According to DFT (PBEsol), YRu<sub>2</sub>GeSi (No. 107) has an elastic modulus C<sub>44</sub> of 67.27 GPa, a Poisson's ratio (Hill) of 0.298, a longitudinal sound velocity v<sub>l</sub> (polycrystalline) of 5.697 km s⁻¹, a transverse elastic wave velocity in the polycrystal of 3.056 km s⁻¹ and a Debye temperature (elastic) of 397.0 K.

At the DFT (PBEsol) level, CsBiS2 (R-3m) shows an elastic modulus C<sub>13</sub> of 28.42 GPa, an elastic modulus C<sub>33</sub> of 75.32 GPa, an elastic modulus C<sub>44</sub> of 26.27 GPa, a Poisson's ratio (Hill) of 0.267, a longitudinal sound velocity v<sub>l</sub> (polycrystalline) of 3.550 km s⁻¹ and a transverse elastic wave velocity in the polycrystal of 2.002 km s⁻¹.

At the r2SCAN meta-GGA level, Mg<sub>2</sub>ScPt<sub>3</sub> (No. 123) shows a heat of formation of -1.06 eV per atom.

According to HSE06 hybrid DFT, caesium iodate (No. 160) has a mass per unit volume of 4.845 g/cm³, a cell length a of 6.669 Å, a unit-cell parameter c of 8.216 Å and an average distance from the Cs site to its 12 nearest neighbors of 3.381 Å. When it is measured, a = 6.605, c = 8.087 Å (296 K, diffraction). When CsIO3 (phase not stated) is measured, the density is 4.85 g/cm³ (298 K).

According to MACE-MPA-0 (machine-learned potential), Cd<sub>3</sub>HgSb<sub>4</sub>P<sub>4</sub> (No. 160) has a mean atomic volume of 25.8 Å³ per atom.

At the DFT-LDA level, post-aragonite SrCO3 (Pmmn) shows a computed band-gap energy of 4.51 eV.

At the LDA (VWN) level, HfSnO<sub>4</sub> (No. 65) (ε<sub>biax</sub> = -4.5% in the (001) plane) shows a computed smallest direct gap of 2.574 eV.

At the HISS level, InGe<sub>2</sub> (No. 12) (remark: doubtful) shows an electronic DOS in a window of about ±0.2 eV centered on the Fermi energy of 0.380 states/eV per atom and a mean carrier speed at the Fermi energy of 13.31 10⁵ m/s.

According to v2-sregTM, Lu<sub>2</sub>Mn<sub>3</sub>NiGe<sub>4</sub> (No. 21) has a net spin moment of 0.52 Bohr magnetons per atom.

According to r2SCAN meta-GGA, γ-titanium monoaluminide (No. 123) has an elastic modulus C<sub>13</sub> of 89.70 GPa, an elastic modulus C<sub>33</sub> of 184.1 GPa, an elastic modulus C<sub>44</sub> of 124.5 GPa, a Poisson's ratio (Hill) of 0.236, a longitudinal sound velocity v<sub>l</sub> (polycrystalline) of 7.634 km s⁻¹ and a transverse elastic wave velocity in the polycrystal of 4.486 km s⁻¹. In the lab, TiAl (γ, P4/mmm) shows a Poisson's ratio of 0.238.

At the HISS+SOC level, Sr<sub>3</sub>Bi<sub>2</sub>O<sub>8</sub> (No. 166) shows a lowest Γ-point phonon frequency excluding acoustic modes (imaginary reported as negative) of -116.6 cm⁻¹.

According to r2SCAN+D3(BJ)-ATM+SOC, In<sub>4</sub>AlN<sub>5</sub> (No. 119) has a mean atomic volume of 14.3 Å³ per atom.